crystal	symmetry	system	method	remark	result	expt.
IrCu7	Fm-3m	Ni substituting for Cu (next to 10 Cu and 2 Ir), 1 in 28	r2SCAN	-	average DOS within approximately ±0.4 eV of the Fermi level 0.518 states/eV per atom	-
IrBaAs₂	Cmcm, #63	-	PET-OMAD-S (machine-learned potential)	-	lowest optical phonon frequency at Γ (imaginary shown as negative) 63.26 1/cm	-
CoCr2SSe3	P1	neutral Se vacancy (site 3 of 3), 28-atom cell	PBEsol	doubtful	mean outward relaxation of the nearest neighbours around the defect 0.104 Å; largest displacement of a host atom 0.211 Å	-
InBi₂SbSTe₅	Pm, #6	-	rev-vdW-DF2	-	mean atomic volume 31.9 Å³/atom	-
AlW₄Se₈	F-43m, #216	(001) surface plane, 10.1 Å film	HSE06	-	average DOS within approximately ±0.2 eV of the Fermi level 0.328 states/eV per atom	-
Ga₂Zn₂YSr	P-3m1, #164	(11-20) surface plane, 6.7 Å film	PBEsol	-	average DOS within approximately ±0.2 eV of the Fermi level 0.853 states/eV per atom	-
InRh₂Hf₂	P4/mbm, #127	-	PET-MAD-S 1.6 (machine-learned potential)	-	elastic stiffness coefficient c44 61.68 GPa; Voigt-Reuss-Hill Poisson ratio ν_VRH 0.339; polycrystalline longitudinal sound velocity 4.331 km/s; transverse acoustic velocity vT in polycrystalline form 2.136 km/s; Debye temperature from elastic constants 270.9 K	-
MgSc2MnO6	R-3	(11-20) surface, 5.3 Å film	r2SCAN	-	max. atomic spin moment ms 2.520 μ_B	-
D022 Ni₃Mo	-	(100) surface plane, 7.1 Å film	PBEsol	-	work function 4.91 eV	-
post-perovskite magnesium metagermanate	Cmcm, #63	-	WC	-	computed largest Eg near the Fermi energy 2.782 eV; computed E_LUMO − E_HOMO 2.782 eV	MgGeO3 (Pbca): optical gap = 5.68 eV (polycrystal, 295 K, diffuse reflectance)
Ag₈Pd	I4/mmm, #139	-	LDA	-	computed electronic band gap 0.00 eV	-
YMg₅Ba₄	-	(110) film, about 12 Å thick (on the ordered crystal's own axes)	vdW-DF2	-	computed electronic band gap 0.00 eV	-